At the GLLB-SC level, rutile tin dioxide (at 15 GPa) shows an effective mass of electrons of 0.27 m_0. Experiment gives SnO2 (rutile, P42/mnm) at ambient pressure an electron mass of 0.24 m_e. According to hybrid DFT (HSE06), rhombohedral lanthanum aluminate (-0.8% uniaxial deformation along [0001]) has a computed energy gap of 5.36 eV. Measurements on unstrained LaAlO3 (R-3c) find a band gap of 5.6 eV (single crystal, optical measurement). At the DFT (PBEsol) level, LaScGa4 in P6/mmm shows an E_f of -0.65 eV atom⁻¹. According to HSEsol, BaInSi2Ge in Imm2 has an atomic volume of 23.6 Å³/atom. According to DFT (r2SCAN), AgInAt4 in I-4 (+1.6% biaxial strain in the (001) plane, other dimensions held) (remark: without LO-TO splitting) has an ω_max(Γ) of 152 cm-1. According to DFT (LDA), PtN2O2 in R-3m (at 3 GPa) (remark: without LO-TO splitting) has an ω_max(Γ) of 2319 cm-1. At the HSE03 level, La2Au4Zn2GaSn in C222 shows a density of electronic states g(E) within roughly 0.2 eV on either side of the Fermi level of 0.495 states/eV per atom. At the DFT (PBEsol) level, K3RbF4 in Cmmm shows a wavenumber of the lowest-lying optical phonon at the Brillouin zone centre (negative if imaginary) of 75.08 cm-1, an average high-frequency dielectric constant of 2.058 and a directionally averaged long-wavelength refractive index of 1.434. According to PET-OMat-S (machine-learned potential), CdGe4Te5 in I4/mmm (cell parameters taken from CdSn4Te5) has a wavenumber of the lowest-lying optical phonon at the Brillouin zone centre (negative if imaginary) of -113.9 cm-1. At the DFT (PBEsol) level, MgCd2HgTe4 in P-42m (at 1 GPa) shows a wavenumber of the lowest-lying optical phonon at the Brillouin zone centre (negative if imaginary) of 21.09 cm-1. According to PBEsol+DMFT, MnRuAs4 in P2/m has a maximum PM-phase persistent d-shell moment of 1.279 μB, a max. instantaneous d moment of 2.194 μB and a mass enhancement factor of 2.582. According to evGW0@PBEsol, zinc-blende boron phosphide (-3.6% biaxial strain in (111), no Poisson relaxation) has a computed min. direct gap of 3.920 eV. When BP (F-43m) is measured, the smallest direct gap is 4.25 eV (film, photo- and electroreflectance). According to DFT (PBEsol), HfSi2C3 in P3m1 has a direction-averaged hole mass m_h (harmonic mean) of 2.228 m_0. According to DFT (r2SCAN), BaMg2AgGa in I4mm (cell parameters taken from BaMg2InGa) has an electron-phonon resistivity at 300 K of 58.4 μΩ·cm. At the DFT (r2SCAN) level, RbLi2BiBr3Cl3 in P1 (+0.5% equibiaxial strain in (100)) shows a computed energy gap of 3.99 eV. According to DFT (PBEsol), Ba2CrTeO6 in Fm-3m (remark: doubtful: two programs disagree under PBEsol) has a spin polarization P close to the Fermi level of 87.05 %. At the DFT (PBEsol) level, Rh2ZnMg in P4/mmm shows an electron-phonon resistivity at 300 K of 6.9 μΩ·cm. According to r2SCAN+D4, Be2Zn3S4Se in I-4m2 has an effective mass of electrons of 0.46 m_0. At the optPBE-vdW level, NaMg2GaO4 in I-42m (remark: doubtful) shows a direction-averaged hole mass m_h (harmonic mean) of 6.980 m_0. According to HSE06+D3, carbonyl sulfide in R3m (at 1.5 GPa) has an atomic volume of 19.1 Å³/atom. At the hybrid DFT (HSE06) level, Cd2GeSiAs4 in I-4 shows a computed min. direct gap of 0.924 eV. According to PET-OMAD-S (machine-learned potential), MgScGaS4 in Imma has a wavenumber of the lowest-lying optical phonon at the Brillouin zone centre (negative if imaginary) of 97.97 cm-1, an average lattice thermal conductivity at room temperature of 8.770 W/m·K and a direction-averaged lattice contribution to the thermal conductivity at room temperature with every element isotopically pure of 8.836 W/m·K. According to MVS, RaSnCl5F in Cm (remark: doubtful) has a direction-averaged hole mass m_h (harmonic mean) of 1.985 m_0. At the PET-MAD-S 1.6 (machine-learned potential) level, HfPtSi in F-43m (+2% uniaxial strain along [001]) shows a strain energy per atom of 3.230 meV atom⁻¹ and a σ (uniaxial, tension positive) of 2.788 GPa. According to r2SCAN+rVV10+SOC, Si5Ge3Sn2 in R3m (at 4 GPa) has an atomic volume of 22.3 Å³/atom. According to PET-OMat-S (machine-learned potential), Mg2SiGeAs4 in I-4 has a wavenumber of the lowest-lying optical phonon at the Brillouin zone centre (negative if imaginary) of 73.12 cm-1. At the evGW@r2SCAN level, SnSiO4 in Cmmm (at 15 GPa) shows a computed min. direct gap of 6.229 eV. At the DFT (r2SCAN) level, Ti2TaNbC4 in P4mm shows an electron-phonon resistivity at 300 K of 20.6 μΩ·cm. At the DFT (PBEsol) level, MgAgTe2 in Amm2 shows a compression modulus of 35 GPa. According to DFT (LDA), MgRuGa in Pmmm has a density of electronic states g(E) within roughly 0.2 eV on either side of the Fermi level of 0.584 states/eV per atom and an average Fermi velocity of 4.570 10⁵ m/s. According to SCAN+rVV10, CaB2ZrO6 in R-3c has an atomic volume of 11.4 Å³/atom. According to DFT (r2SCAN), Ca2CdZnTe4 in I-4 (remark: without LO-TO splitting) has an ω_max(Γ) of 189 cm-1.